DFT results

| formula | symmetry | system | functional | remark | result | measured |
|---|---|---|---|---|---|---|
| InTlSe2 | R3m | - | AM05 | - | electronic DOS in a window of about ±0.2 eV centered on the Fermi energy 0.164 states/eV per atom; avg. Fermi velocity vF 5.290 10⁵ m/s | - |
| Cd2Hg2ZnS5 | I-4m2 | -1.5% biaxial strain in the (001) plane | Stillinger-Weber (force field) | without LO-TO splitting | highest optical phonon frequency at Γ 437 cm^-1 | - |
| Zr2N2Se | P-3m1 | - | DFT (PBEsol) | - | E_form -1.76 eV per atom | - |
| HfNi2Si2 | I4/mmm | at 20 GPa | HSE06 hybrid DFT | - | lowest zone-centre optic mode frequency (negative when imaginary) 171.6 cm^-1 | - |
| YLuAl2O6 | R-3 | lattice fixed to that of YScAl2O6 | DFT (PBEsol) | without LO-TO splitting | highest optical phonon frequency at Γ 726 cm^-1 | - |
| MgHgSi2As3P | P1 | - | r2SCAN meta-GGA | - | hole effective mass (harmonic mean over directions) 0.267 mₑ | - |
| Mg2Zn4S2TeSe3 | C2 | - | optB88-vdW | doubtful: it includes the strain energy of another functional's geometry | MgZn2SSe2–MgZn2STe2 mixing energy (Imm2 endmembers as reference) -1.595 meV/atom | - |
| strontium pyroniobate (Sr2Nb2O7) | C2/m | - | MACE-MPA-0 (machine-learned potential) | - | E_form -3.01 eV per atom | - |
| SrZn2Ga | R-3m | - | DFT (PBEsol) | - | theoretical density 5.418 g/cm³; average nearest-neighbour interatomic distance 2.741 Å; a 4.311 Å; cell length c 16.46 Å; average nearest-neighbor distance at the 6-coordinate Zn site 2.669 Å | - |
| Cu2HgIn2Se3S2 | Cm | - | r2SCAN meta-GGA | - | V/N 24.0 Å³/atom | - |
| Cs2KAl3Bi3H3 | R3 | - | r2SCAN meta-GGA | - | maximum phonon frequency at Γ (simulation cell) 1615 cm^-1; CsAlBiH–KAlBiH mixing energy (P3m1 endmembers as reference) 4.270 meV/atom | - |
| HfSnSe2Te2 | P-3m1 | -2.4% [0001] uniaxial strain | HSE06+D3(BJ) | - | electronic DOS in a window of about ±0.2 eV centered on the Fermi energy 0.124 states/eV per atom | - |
| ordered Hf0.5Zr0.5Li | P4mm | lattice fixed to that of HfZrAg2 | r2SCAN meta-GGA | without LO-TO splitting | highest optical phonon frequency at Γ 412 cm^-1 | - |
| KLiS | P63/mmc | - | DFT-LDA | - | V/N 21.1 Å³/atom | - |
| MgBe5S2Te4 | P3m1 | +3% uniaxial strain along [0001] | r²SCAN+SOC | - | energy difference ΔE with respect to the unstrained lattice 7.631 meV/atom; applied uniaxial stress (σ > 0 for tension) 3.769 GPa | - |
| Ba2LaRuO6 | P-1 | +1% biaxial strain in the (100) plane, other dimensions held | r2SCAN meta-GGA | not the ground state | maximum site-projected spin moment 1.831 μB; energy difference ΔE with respect to the unstrained lattice 2.749 meV/atom; half-trace of the in-plane stress tensor (compression negative) 2.752 GPa | unstrained Ba2LaRuO6 (P-1): ordered moment = 1.96 μB (powder, for Ru, neutron diffraction) |
| TiIrZnCu | F-43m | - | DFT (PBEsol) | - | electronic DOS in a window of about ±0.2 eV centered on the Fermi energy 0.898 states/eV per atom; avg. Fermi velocity vF 3.303 10⁵ m/s | - |
| RaAs2O6 | P-31m | - | DFT (PBEsol) | - | V/N 14.0 Å³/atom | - |
| Be2CdZn3Se6 | P3m1 | - | DFT (PBEsol) | - | me* 0.13 mₑ | - |
| BaRh6Si4 | P-6m2 | - | DFT (PBEsol) | - | E_form -0.85 eV per atom | - |
| D019 WCo3 | P63/mmc | -1.5% biaxial strain in the (10-10) plane | r²SCAN+rVV10 | - | magnetization M 0.34 μB per atom | - |
| V5Cu | Cmmm | - | HISS | - | lowest zone-centre optic mode frequency (negative when imaginary) 148.1 cm^-1 | - |
| InAl4SbAs4 | R3m | ε_biax = -1% in the (11-20) plane | HSE06 hybrid DFT | - | εzz (z normal to the (11-20) plane) 0.635 % | - |
| LaNi2B2C | I4/mmm | - | DFT-LDA | - | electronic DOS in a window of about ±0.2 eV centered on the Fermi energy 0.354 states/eV per atom | - |
| Sc4NbTe4 | C2/m | - | PET-MAD-S 1.6 (machine-learned potential) | - | Voigt–Reuss–Hill shear modulus 26.79 GPa; E_Hill 68.70 GPa; Poisson's ratio (Voigt–Reuss–Hill average) 0.282; longitudinal wave velocity of the polycrystalline aggregate 3.980 km/s; speed of sound (shear waves, polycrystal) 2.193 km/s; elastic Debye temperature θD 245.8 K | - |
| V3Te | Pm-3n | - | PET-OMAD-S (machine-learned potential) | without LO-TO splitting | highest optical phonon frequency at Γ 285 cm^-1 | - |
| VMnSi2 | F-43m | - | DFT-LDA | - | E_form -0.12 eV per atom | - |
| cadmium nitride (Cd3N2) | C2/m | lattice fixed to that of Ca3N2 | PET-MAD-S 1.6 (machine-learned potential) | - | lowest zone-centre optic mode frequency (negative when imaginary) -25.43 cm^-1 | - |
| HfSeTe | P3m1 | +1.2% [11-20] uniaxial strain | r²SCAN+rVV10 | - | electronic DOS in a window of about ±0.2 eV centered on the Fermi energy 0.176 states/eV per atom | - |
| antimony sulfide bromide (SbSBr) | C2/m | P = 8 GPa | DFT-LDA | - | lowest zone-centre optic mode frequency (negative when imaginary) 58.83 cm^-1 | - |
| AlZn3 | R-3m | - | PET-OMat-S (machine-learned potential) | doubtful: the cells may differ in a second way, such as a distortion that only some of them made, so their differences needn't come from the stated change; without LO-TO splitting | highest optical phonon frequency at Γ 241 cm^-1 | - |
| Mo6GaSi | Pm-3 | - | HSE06 hybrid DFT | - | E_form -0.26 eV per atom | - |